Crystal, Symmetry, System, Functional, Remark, Result, experiment
InSc3O6, "Pc, no. 7", -, DFT (PBE), -, effective mass of electrons 0.58 m₀, -
LiScF4, C2/m, -, DFT (PBE), -, ε∞ (isotropic average) 2.492; orientationally averaged refractive index in the long-wavelength limit 1.579, -
TiSi3C4, P3m1, -, DFT (PBE), -, length of lattice vector a 3.146 Å; lattice parameter c 10.46 Å; ρ 3.337 g/cm^3; ⟨dNN⟩ 1.919 Å; smallest interatomic separation 1.893 Å, -
AlGa3In2Sb6, "P3m1, no. 156", "neutral Al(In) center (site 1 of 2), relative to the pure elements, supercell of 36 atoms", SevenNet-0 (machine-learned potential), -, energy of formation -0.20 eV, -
CaPb, P4/mmm, -, DFT (PBE), -, mean density of states in a window of roughly ±0.4 eV centred on EF 0.480 states/eV per atom, -
AlVC2, P63mc, "(10-10) surface, 8.6 Å film", DFT (PBEsol), -, surface energy per unit area 1.83 J m⁻², -
TiS2, "P-3m1, no. 164", -, DFT-LDA, -, ⟨vF⟩ 3.563 10⁵ m/s, -
SnSiO4(100) slab, "P-421m, no. 113", 6.8-Å-thick slab, HSE06@PBE, -, ionisation energy 9.06 eV, -
Cd3SSeTe, "P3m1, no. 156", -, DFT-LDA, doubtful: it includes the strain energy of another functional's geometry, formation enthalpy -0.45 eV/atom, -
AlSc4N5, "I4/mmm, no. 139", -, DFT (PBE), -, mean atomic volume 11.0 Å³ per atom, -
ZnCd3Te4, "P3m1, no. 156", "neutral V(Zn) center, 32 atoms per supercell", RPBE, -, calculated largest energy gap near the Fermi level 0.883 eV; calculated energy gap between occupied and unoccupied states 0.000 eV, -
Al3NO3, R-3m, "neutral Al vacancy (next to 1 N and 3 O), 28-atom cell, from the pure elements", RPBE, doubtful: it includes the strain energy of another functional's geometry, energy of formation 9.79 eV, -
Ga2PAs(11-20) slab, "R3m, no. 160", 7.8-Å-thick slab, DFT-LDA, -, surface energy per unit area 0.86 J m⁻², -
D0a AlCu3, -, "neutral V(Al) center, 32-site supercell, μ_Al at the Al-rich limit", SevenNet-0 (machine-learned potential), -, energy of formation 1.89 eV, -
RuNiAl2, Fm-3m, -, DFT (PBE), -, mean density of states in a window of roughly ±0.4 eV centred on EF 0.362 states/eV per atom, -
Ga4P2NAs, Pm, -, MACE-MPA-0 (machine-learned potential), -, mean atomic volume 18.9 Å³ per atom, -
NbTaNa2O6, "R3, no. 146", "neutral V(Na) center (site 2 of 2), relative to the pure elements, supercell of 40 atoms", MACE-MPA-0+D3(BJ) (machine-learned potential), -, energy of formation 3.84 eV, -
BiBr3, P-31m, -, PBE0@PBE, -, calculated largest energy gap near the Fermi level 4.017 eV; calculated energy gap between occupied and unoccupied states 4.017 eV, -
3R-MoS2, R3m, "sheet, 3 layers", PBE+D3(BJ), -, hole effective mass (harmonic mean over directions) 0.747 m₀, -
InScLa2O6, "P21/c, no. 14", -, HSE06 hybrid DFT, doubtful: it includes the strain energy of another functional's geometry, "energy of mixing ΔE_mix (reference states: LaInO3 and LaScO3, both in space group Pnma) -1.079 meV/atom", -
Pt3SSe5, -, "P substituting for S in a sheet, 1 in 4", DFT-LDA, -, total spin magnetic moment of the cell 1 μB; largest local spin magnetic moment μ_spin 0.407 μB, -
3R-WS2, "R3m, no. 160", "two-dimensional (2D) nanosheet, 1L", DFT (PBE), -, calculated energy gap 1.98 eV, "WS2 (R3m): optical gap 2.02 eV (film, 1 layer, photoluminescence band centre)"
MoNbS2Se2, "P-6m2, no. 187", "neutral V(Mo) center, relative to the pure elements, supercell of 24 atoms", r2SCAN meta-GGA, doubtful: it includes the strain energy of another functional's geometry, energy of formation 5.38 eV, -
Zn2PI, "P3m1, no. 156", -, DFT (PBEsol), -, effective mass of electrons 0.18 m₀, -